Simulation summary

| Crystal | Symmetry | Case | Functional | Result | experimental value |
|---|---|---|---|---|---|
| AlIn$_{3}$Y$_{2}$N$_{6}$ | Cm, monoclinic | - | mBJ | conduction-band effective mass 0.16 m_0 | - |
| PdCo | Cmmm, orthorhombic | uniaxially strained by +2% along [001] | MACE-MPA-0 (machine-learned potential) | V/N 13.4 Å³/atom | - |
| Ge$_{2}$Y$_{2}$Te$_{5}$ | P$\bar{3}$m1, trigonal | - | rev-vdW-DF2 | theoretical direct gap E$_{g}$,dir 0.924 eV | - |
| SnCuAg$_{2}$ | P3m1, trigonal | P = 2.5 GPa | WC | density of states N(E) averaged over approximately E$_{F}$ ± 0.2 eV 0.344 states/eV per atom | - |
| Sn$_{2}$InCuP$_{4}$ | I$\bar{4}$, tetragonal | uniaxially strained by -1.2% along [001] | GGA-PBEsol | lattice parameter a 5.718 angstrom; lattice parameter c 11.25 angstrom; ρ 4.873 g cm⁻³; average nearest-neighbor distance 2.370 angstrom; shortest P nearest-neighbour distance 2.272 angstrom; d$_{max}$ from P to its first coordination shell 2.543 angstrom | - |
| MnCo | Pm$\bar{3}$m, cubic | - | MACE-MPA-0 (machine-learned potential) | bulk modulus K 180 GPa | - |
| Zn$_{4}$S$_{3}$Te | Cm, monoclinic | - | PET-MAD-S 1.6 (machine-learned potential) | bulk modulus K 66 GPa | - |
| zinc-blende ZnS | F-43m | - | GLLB-SC | directionally averaged hole effective mass (harmonic mean) 0.409 m_0 | hole mass = 0.59 m_e (zincblende, 300 K) |
| MgSb$_{2}$ | P2$_{1}$/m, monoclinic | - | GGA-PBE | density of states N(E) averaged over approximately E$_{F}$ ± 0.2 eV 0.330 states/eV per atom | - |
| C$_{5}$Si | P3m1, trigonal | (0001) in-plane biaxial strain of -1.5% | non-SCC DFTB+LJ (tight binding) | conduction-band effective mass 0.58 m_0 | - |
| CoSbS | P213 | -0.5% uniaxial strain along [001] | GGA-PBE | strain-induced change in total energy 0.342 meV per atom; tension-positive uniaxial stress -1.202 GPa | - |
| GeSiO$_{4}$ | I4$_{1}$md, tetragonal | - | HSE06@PBE | theoretical band gap E$_{g}$ 4.49 eV | - |
| Al$_{7}$GaN$_{8}$ | Pmm2, orthorhombic | uniaxially strained by +0.5% along [001] | GGA-PBEsol | lattice parameter a 3.101 angstrom; b 6.202 angstrom; lattice parameter c 8.823 angstrom; ρ 3.627 g cm⁻³; average nearest-neighbor distance 1.897 angstrom; shortest Ga nearest-neighbour distance 1.938 angstrom | - |
| MgO | P4$_{2}$/mnm, tetragonal | uniaxially strained by +1% along [001] | GGA-PBE | conduction-band effective mass 0.36 m_0 | - |
| Sn$_{6}$Cu$_{2}$Pd$_{3}$Co | P$\bar{3}$m1, trigonal | - | MACE-MPA-0 (machine-learned potential) | formation enthalpy -0.27 eV per atom | - |
| zinc-blende GaN | F-43m | - | DFT-LDA | V/N 11.1 Å³/atom | GaN (P63mc): volume = 11.52 Å³/atom (diffraction) |